Calculated properties

half-Heusler LuPdSb [F-43m]
functional: PBEsol
formation energy: -1.1 eV per atom

zinc-blende ZnSe [F-43m]
functional: AM05+U
volume: 22 Å³ per atom
experiment: volume = 22.55 Å³/atom (diffraction)